Simulation summary

PBEsol gives V<sub>6</sub>Al<sub>2</sub>C (No. 71) (remark: without LO-TO splitting) an ω<sub>max</sub>(Γ) of 749 cm⁻¹.

PBEsol predicts that TiCo<sub>2</sub>Al<sub>2</sub> (No. 139) (external pressure of 4 GPa) has a DOS within ~0.2 eV of E<sub>F</sub> of 0.837 states/eV per atom, a spin polarization ratio near the Fermi energy of -18.77 % and a largest local magnetic moment (spin contribution) of 1.293 μ_B.

r²SCAN predicts that Hg2Zn2Se3Te (Cm) has a shortest Se–neighbor distance in the first coordination shell of 2.434 Å and a maximum first-shell bond length around selenium of 2.676 Å.

PBEsol+D3(BJ) predicts that Sn<sub>2</sub>TeS<sub>6</sub> (No. 162) has a formation energy per atom of -0.43 eV per atom.

SCAN+rVV10 gives CaPN (No. 11) a volume of 16.5 Å3/atom.

DD-RSH-CAM+SOC gives KTlCu<sub>4</sub>Nb<sub>2</sub>S<sub>8</sub> (No. 6) (ε<sub>biax</sub> = +2% in the (100) plane, all other strains zero) a computed direct band gap of 3.146 eV.

rSCAN gives Mg<sub>3</sub>BN<sub>3</sub> (No. 123) (P4/mmm before relaxation) a formation energy per atom of -1.05 eV per atom.

PBEsol gives FeSi (No. 221) (ε<sub>biax</sub> = +3% in the (001) plane, all other strains zero) a computed VBM–CBM gap of 0.00 eV. As measured, unstrained FeSi (P213) has a band gap of 0.06 eV (electrical transport).